{"compound": "Sc3Ga2Al3N8", "space_group": "P3m1", "system": "neutral Al vacancy (site 3 of 3), 64-atom cell", "method": "r2SCAN+D3(BJ)-ATM", "net μ_spin per cell [Bohr magnetons]": 3, "maximum local spin moment [Bohr magnetons]": 0.625}
{"compound": "tetragonal Sc2AgGa2(100) surface", "space_group": "P4/mbm, no. 127", "system": "slab thickness = 13.4 Å", "method": "r2SCAN+D3(BJ)-ATM", "surface formation energy [J/m²]": 1.77}
{"compound": "orthorhombic Pd2B", "space_group": "Pnnm, no. 58", "system": "phosphorus replacing boron, 1-in-8 replacement", "method": "DFT (r2SCAN)", "cell parameter a [Å]": 4.575, "length of lattice vector b [Å]": 5.367, "c [Å]": 3.204, "mean distance between the dopant and its 6 nearest neighbours [Å]": 2.267, "relative change in mean atomic volume [%]": 3.322}
{"compound": "monoclinic Ti6CN3(001) surface", "space_group": "P21/m, no. 11", "system": "slab thickness = 8.3 Å", "method": "DFT (r2SCAN)", "surface formation energy [J/m²]": 2.70}
{"compound": "tetragonal VZnGa2(100) surface", "space_group": "I-4m2, no. 119", "system": "slab thickness = 5.4 Å", "method": "DFT (PBEsol)", "work function Φ [eV]": 4.36}
{"compound": "rhombohedral Mg2In3", "space_group": "R-3m, no. 166", "method": "DFT (r2SCAN)", "cell parameter a [Å]": 3.406, "c [Å]": 35.60, "density [g cm⁻³]": 5.475, "mean distance to the closest neighbouring atom [Å]": 3.072, "minimum distance between any two atoms [Å]": 3.069}
{"compound": "triclinic In2Te5", "space_group": "P1, no. 1", "system": "manganese replacing indium (site 2 of 2), 1-in-8 replacement", "method": "SOGGA", "net μ_spin per cell [Bohr magnetons]": 3.996, "maximum local spin moment [Bohr magnetons]": 3.835}
{"compound": "tetragonal Y4ScSe4(110) surface", "space_group": "I4/m, no. 87", "system": "slab thickness = 18.5 Å", "method": "SCAN+rVV10", "work function Φ [eV]": 3.16}
{"compound": "Ag4SbSe4", "space_group": "C2/m", "system": "(110) surface, 11.0 Å film", "method": "DFT (r2SCAN)", "work function Φ [eV]": 5.53}
{"compound": "orthorhombic Ta5NbMo6", "space_group": "Immm, no. 71", "system": "neutral antisite niobium on the tantalum sublattice (site 2 of 3), 24-site supercell, all Δμ = 0 relative to the elemental phases", "method": "hybrid DFT (HSE06)", "remark": "doubtful: it includes the strain energy of another functional's geometry", "energy of formation [eV]": 0.13}
{"compound": "cubic perovskite BaMoO3", "space_group": "Pm-3m", "system": "Se substituting for Mo, 12.5% Se", "method": "PBEsol+DMFT", "maximum PM-phase persistent d-shell moment [Bohr magnetons]": 1.310, "maximum instantaneous local moment of a d shell [Bohr magnetons]": 2.071}
{"compound": "cubic TiIrPdCu(110) surface", "space_group": "F-43m, no. 216", "system": "slab thickness = 4.3 Å", "method": "DFT (r2SCAN)", "N(E) within ~0.2 eV of EF [states/eV per atom]": 0.558}
{"compound": "monoclinic KRbCd2Ir2Cl12", "space_group": "C2, no. 5", "method": "DFT (PBEsol)", "remark": "doubtful", "hole eff. mass (directional harmonic avg.) [m_e]": 2.754}
{"compound": "EuH2", "space_group": "Pnma", "system": "(001) surface, 6.9 Å film", "method": "hybrid DFT (HSE06)", "calculated energy band gap [eV]": 1.57, "experiment": "bulk EuH2 (Pnma): band gap = 1.85 eV (optical absorption)"}
{"compound": "orthorhombic Sc2CoP", "space_group": "Amm2, no. 38", "method": "hybrid DFT (HSE06)", "atomic volume [Å^3/atom]": 16.3}
{"compound": "orthorhombic ordered MgS0.25Te0.75", "space_group": "Pmn21, no. 31", "system": "antimony replacing sulfur, 1-in-4 replacement", "method": "r2SCAN+D3(BJ)", "remark": "doubtful: it includes the strain energy of another functional's geometry", "substitutional energy [eV]": 3.93}
{"compound": "SrAs2S4", "space_group": "P1", "system": "neutral S vacancy (site 3 of 4), 35-atom cell", "method": "EV93", "calculated max. energy gap near EF [eV]": 1.703, "calculated gap between the highest occupied and lowest unoccupied levels [eV]": 1.703}
{"compound": "rhombohedral RhPt2Al4(0001) surface", "space_group": "R-3m, no. 166", "system": "slab thickness = 13.7 Å", "method": "DFT (r2SCAN)", "remark": "doubtful", "work function Φ [eV]": 4.25}
{"compound": "trigonal Nb2C", "space_group": "P-3m1, no. 164", "system": "zirconium replacing niobium, 1-in-18 replacement", "method": "MS-PBEl", "remark": "doubtful: it includes the strain energy of another functional's geometry", "substitutional energy [eV]": 0.01}
{"compound": "tetragonal Pd6AuZn", "space_group": "P4/mmm, no. 123", "system": "neutral vacancy on the palladium sublattice (next to 2 Au, 8 Pd and 2 Zn), 32-site supercell, all Δμ = 0 relative to the elemental phases", "method": "MS-PBEl", "remark": "doubtful: it includes the strain energy of another functional's geometry", "energy of formation [eV]": 1.29}
{"compound": "cubic MgZrPdAg", "space_group": "F-43m, no. 216", "system": "neutral vacancy on the magnesium sublattice, 32-site supercell, all Δμ = 0 relative to the elemental phases", "method": "MS-PBEl", "remark": "doubtful: it includes the strain energy of another functional's geometry", "energy of formation [eV]": 2.49}
{"compound": "monoclinic Sr3Mg2Zn7(100) surface", "space_group": "C2/m, no. 12", "system": "slab thickness = 14.0 Å", "method": "DFT (r2SCAN)", "surface formation energy [J/m²]": 0.71}
{"compound": "trigonal LaPtSbO6", "space_group": "P312, no. 149", "system": "neutral vacancy on the antimony sublattice, 54-site supercell, all Δμ = 0 relative to the elemental phases", "method": "DFT (r2SCAN)", "energy of formation [eV]": 10.81}
{"compound": "rhombohedral Cs2SnHgBr6", "space_group": "R-3, no. 148", "method": "mBEEF", "remark": "doubtful", "conduction-band effective mass [m_e]": 0.19}